Calculated properties

B$_3$PAs$_2$ in Imm2, #44 (+2.4% equibiaxial strain in (100)) was studied in GFN1-xTB (tight binding) (remark: without LO-TO splitting), where its highest phonon wavenumber at q = 0 (without LO–TO splitting) equals 710 cm⁻¹.
Within DFT (PBE), B1 thallium chloride (remark: without LO-TO splitting) is found to have a highest phonon wavenumber at q = 0 (without LO–TO splitting) of 66 cm⁻¹. When TlCl (CsCl type, Pm-3m) is measured, the zone-centre TO phonon is 63.02 cm⁻¹.
Within r2SCAN meta-GGA, SrZnSi$_3$ in I4mm, #107 (remark: without LO-TO splitting) is found to have a highest phonon wavenumber at q = 0 (without LO–TO splitting) of 351 cm⁻¹.
An ultrathin sheet of molybdenum diselenide was studied in DFT (PBE) (remark: without LO-TO splitting), where its highest phonon wavenumber at q = 0 (without LO–TO splitting) equals 344 cm⁻¹.
Within PET-OMat-S (machine-learned potential), ordered Cd$_{0.25}$Hg$_{0.25}$Zn$_{0.5}$S in P3m1, #156 (remark: without LO-TO splitting) is found to have a highest phonon wavenumber at q = 0 (without LO–TO splitting) of 315 cm⁻¹.
zinc oxide was studied in Tersoff (force field) (remark: without LO-TO splitting), where its highest phonon wavenumber at q = 0 (without LO–TO splitting) equals 662 cm⁻¹. When ZnO (P63mc) is measured, the highest zone-centre phonon is 552 cm⁻¹ (the silent B1 mode, at 10 K, by inelastic neutron scattering, on a single crystal).
Within SevenNet-0+D3(BJ) (machine-learned potential), tantalum arsenide in I4$_1$md, #109 (remark: without LO-TO splitting) is found to have a highest phonon wavenumber at q = 0 (without LO–TO splitting) of 228 cm⁻¹. Experiment gives it a highest zone-centre phonon of 261 cm⁻¹ (at room temperature, by polarised Raman scattering, on a single crystal).
Within MACE-MPA-0 (machine-learned potential), Ti$_2$PdZn in P4/mmm, #123 (+2% biaxial strain parallel to (001), zero out-of-plane strain) (remark: without LO-TO splitting) is found to have a highest phonon wavenumber at q = 0 (without LO–TO splitting) of 189 cm⁻¹.
ordered RbTa$_{0.5}$Nb$_{0.5}$O$_3$ in Pmm2, #25 was studied in SevenNet-l3i5 (machine-learned potential) (remark: without LO-TO splitting), where its highest phonon wavenumber at q = 0 (without LO–TO splitting) equals 813 cm⁻¹.
Within PET-OMat-S (machine-learned potential), tin dioxide in P4$_2$/nmc, #137 (remark: without LO-TO splitting) is found to have a highest phonon wavenumber at q = 0 (without LO–TO splitting) of 685 cm⁻¹. As measured, SnO2 (rutile, P42/mnm) has a highest zone-centre phonon of 776 cm⁻¹ (B2g Raman).
Within DFT (PBEsol), YScAlN$_3$ in P3m1, #156 (+0.5% equibiaxial strain in (0001)) (remark: without LO-TO splitting) is found to have a highest phonon wavenumber at q = 0 (without LO–TO splitting) of 654 cm⁻¹.
Within DFT (PBEsol), ordered Hf$_{0.5}$Zr$_{0.5}$GeO$_4$ in C2/m, #12 (remark: without LO-TO splitting) is found to have a highest phonon wavenumber at q = 0 (without LO–TO splitting) of 733 cm⁻¹.